First-principles data

| Formula | Symmetry | System | Functional | Result | experimental value |
|---|---|---|---|---|---|
| Ba2BiIrO6 | R-3, No. 148 | - | r2SCAN+rVV10 | largest atomic moment 0.85 μB; magnetisation 0.00 T; lead of parallel spins over the best other order -3 meV per magnetic atom | - |
| CaV4O6 | Cmcm, No. 63 | - | r2SCAN meta-GGA | density 4.97 g/cm³; energy above competing phases 4 meV/atom; cohesive energy 6.08 eV/atom | - |
| Mg2ZnO3 | P-3m1 | - | NEVPT2 | energy of Ni²⁺'s ³T2 band 1.137 eV; energy of Ni²⁺'s ³T1(F) band 1.91 eV; energy of Ni²⁺'s ³T1(P) band 3.46 eV | - |
| Sr2N (0001) | R-3m, No. 166 | - | r2SCAN+rVV10 | surface energy 0.5 J/m2 | - |
| Na2UTe2O10 (100) | C2/m, No. 12 | - | HSE06, as a correction to r2SCAN+rVV10 | ionisation energy by HSE06 6.36 eV; electron affinity by HSE06 2.38 eV | - |
| Lu3Os2Ga9 | Immm | - | r2SCAN meta-GGA | shear modulus 74 GPa; Young's modulus 184 GPa | - |
| CsFeF3 | C2/c, No. 15 | - | r2SCAN+U | volume 16 Å³/atom | CsFeF3 (P63/mmc): volume 16.31 Å³/atom (diffraction) |
| Zn2SnS4 | I-4, No. 82 | - | DD-r2SCANH with spin-orbit coupling | excess of the least direct gap over the band gap by DD-r2SCANH 0.00 eV | - |
| SrCu4Au8 (112) | I4/mmm, No. 139 | - | r2SCAN meta-GGA | surface energy 1.1 J/m2 | - |
| YZrRu2 | P4/mmm, No. 123 | pH: 0 | a Pourbaix diagram (r2SCAN, with tabulated energies of ions and oxides) | driving force to decompose in water at pH 0 and 0.3 V 3.32 eV per atom; share of its atoms other than O and H that dissolve or leave as gas at pH 0 and 0.3 V 25 %; volume of the solids with oxygen that it turns into at pH 0 and 0.3 V, over its own 0.5 | - |
| Zr8Mo4O16(NO4)(PO4)7 | P1, No. 1 | - | HSE06 hybrid DFT | theoretical band gap 4.7 eV | - |
| Ag2CdGeS4 | Pmn2_1, No. 31 | - | r2SCAN meta-GGA | electronic permittivity by r2SCAN 6.28 | - |
| Sc6O5 | C2/m, No. 12 | - | r2SCAN+rVV10 | bulk modulus 170 GPa | - |
| Nb27N | I4/mmm, No. 139 | spin polarisation off | r2SCAN meta-GGA | density 8.49 g/cm³; cohesive energy 6.48 eV/atom; states at Fermi level 1.128 per eV per atom | - |
| CuHg8Cd3Te12 | P1 | (10-1) surface | r2SCAN+rVV10 | surface energy 0.4 J/m2 | - |
| Cu2ZnSiTe2S2 | C2 | - | r2SCAN meta-GGA | net moment 0.0 μB/atom | - |
| ZrCu5B2 | Immm, No. 71 | - | r2SCAN meta-GGA | net moment 0.0 μB/atom | - |
| K2FeF5 | Pnma, No. 62 | - | r2SCAN+U | density 3.18 g/cm³; energy above competing phases -16 meV/atom | K2FeF5 (orthorhombic, Pn2_1a, Pna21): density 3.16 g/cm³ (measured density) |
| TaWB2 | Amm2, No. 38 | - | RPA on RPBE's orbitals, for r2SCAN's lowest face | surface energy by the RPA 3.07 J/m² | - |
| Ag4In3 | I4/mmm, No. 139 | spin polarisation off | r2SCAN meta-GGA | energy of formation 0.0 eV/atom | - |
| orthorhombic CaHfO3 | - | - | r2SCAN meta-GGA | elongation of the equilibrium shape 1.04; flatness of the equilibrium shape 1.009; share of the equilibrium shape on its main form of face 41 %; mean surface energy of the equilibrium shape 1.45 J/m²; formation energy of a 5 nm particle -3.507 eV per atom; sphericity of the equilibrium shape 0.94 | - |
| Ti16Sn3WO40 | P1, No. 1 | - | r2SCAN meta-GGA | shear modulus 102 GPa; Young's modulus 263 GPa | - |
| ThCo2Ge2 | I4/mmm, No. 139 | - | r2SCAN meta-GGA | density 9.86 g/cm³; energy above competing phases -54 meV/atom; cohesive energy 5.20 eV/atom; states at Fermi level 0.51 per eV per atom | - |
| Mn4Fe2Ga3 | P-3m1 | - | r2SCAN meta-GGA | bulk modulus 98 GPa | - |